Computed values

| compound | space group | system | theory | remark | highest optical phonon frequency at Γ [cm^-1] | experiment |
|---|---|---|---|---|---|---|
| trigonal Ga₂AlN₃ | P3m1 | +1.6% uniaxial strain along [0001] | DFT-PBEsol | without LO-TO splitting | 727 | - |
| Z phase (NbCrN) | - | -1.5% biaxial strain in the (001) plane, other dimensions held | DFT-r2SCAN | without LO-TO splitting | 616 | - |
| CdO | Fm-3m | at 12 GPa | PET-OMat-S (machine-learned potential) | without LO-TO splitting | 291 | CdO (rocksalt, Fm-3m) at ambient pressure: highest zone-centre phonon 262 cm⁻¹ (infrared measurements) |
| Al5P3As2 | R3m | - | GFN1-xTB (tight binding) | without LO-TO splitting | 431 | - |
| In2Ga2AsBi3 | R3m | - | PBE+D3(BJ) | without LO-TO splitting | 223 | - |
| hexagonal Ti | P6/mmm | +1% uniaxial strain along [11-20] | spline MEAM (force field) | without LO-TO splitting | 214 | - |
| cubic InN | F4̄3m | -3% biaxial strain in the (001) plane | DFT-r2SCAN | without LO-TO splitting | 495 | InN (F-43m): highest zone-centre phonon 457 cm⁻¹ (film, Raman scattering) |
| orthorhombic PtSi | - | at 12 GPa | PET-MAD-S 1.6 (machine-learned potential) | without LO-TO splitting | 421 | - |
| trigonal Pd₅Hg | P3m1 | - | PET-OMAD-S (machine-learned potential) | without LO-TO splitting | 228 | - |
| tetragonal NaZnAs | P4/nmm | +2.25% biaxial strain in the (001) plane | DFT-r2SCAN | without LO-TO splitting | 219 | - |
| tetragonal KNa₂PS₄ | I4̄2m | - | DFT (LDA) | without LO-TO splitting | 535 | - |
| tetragonal LiInO₂ | P4/mmm | - | SevenNet-l3i5 (machine-learned potential) | without LO-TO splitting | 665 | - |
| cubic CuCd | Pm3̄m | +0.5% biaxial strain in the (001) plane | DFT-r2SCAN | without LO-TO splitting | 162 | - |
| hexagonal ordered MgTe₀.₅Se₀.₅ | P6̄m2 | - | DFT-PBE | without LO-TO splitting | 329 | - |
| GaS | - | 2D sheet, -1.2% biaxial strain in its plane | WC | without LO-TO splitting | 373 | - |
| trigonal Cu₂AlGaS₄ | P3̄m1 | - | DFT-PBE | without LO-TO splitting | 461 | - |
| rhombohedral AgCu₃Al | R3m | - | PET-OMat-S (machine-learned potential) | without LO-TO splitting | 312 | - |
| orthorhombic ZrSnO₄ | Cmmm | - | DFT (LDA) | without LO-TO splitting | 763 | - |
| SnSi5Ge6 | C2 | -1% biaxial strain in the (010) plane | PET-MAD-S 1.6 (machine-learned potential) | without LO-TO splitting | 406 | - |
| rhombohedral ScAlO₃ | R3c | +3% biaxial strain in the (0001) plane, other dimensions held | SevenNet-0 (machine-learned potential) | without LO-TO splitting | 637 | - |
| tetragonal Ba₂SnPbO₆ | P4/mmm | - | MACE-MPA-0 (machine-learned potential) | without LO-TO splitting | 608 | - |
| B2NP | R3m | +3% biaxial strain in the (0001) plane, other dimensions held | SevenNet-0 (machine-learned potential) | without LO-TO splitting | 895 | - |
| NbS2 | - | sheet | GFN1-xTB (tight binding) | without LO-TO splitting | 348 | - |
| monoclinic SnSiGe | Cm | +1.6% biaxial strain in the (100) plane | GFN1-xTB (tight binding) | without LO-TO splitting | 369 | - |
| monoclinic ZrGe₃Si₂N₈ | Pm | - | MACE-MPA-0 (machine-learned potential) | without LO-TO splitting | 814 | - |
| tetragonal BaTiO3 | P4mm | on the lattice of PbTiO3 | DFT-PBEsol | without LO-TO splitting | 563 | unstrained BaTiO3 (P4mm): highest zone-centre phonon 519 cm⁻¹ (polycrystal, Raman) |
| cubic HfCo₂ | Fd3̄m | at 9 GPa | DFT-r2SCAN | without LO-TO splitting | 355 | - |
| 2H-GaSb | - | -0.5% uniaxial strain along [0001] | DFT-PBE | without LO-TO splitting | 214 | GaSb (F-43m): highest zone-centre phonon 226 cm⁻¹ (by Raman scattering, on a bulk sample) |
| defect chalcopyrite HgGa₂Se₄ | - | - | DFT-PBEsol | without LO-TO splitting | 254 | - |
| B2 AuCd | Pm3̄m | - | revPBE | without LO-TO splitting | 120 | - |
| scheelite-type NaO₄I | I4₁/a | at 12 GPa | DFT-PBE | without LO-TO splitting | 830 | NaO4I (I41/a) at ambient pressure: highest zone-centre phonon 847.3 cm⁻¹ (powder, 293 K, Raman) |
| tetragonal Ti₂AgIn | P4mm | +1% uniaxial strain along [100] | PET-OMat-S (machine-learned potential) | without LO-TO splitting | 271 | - |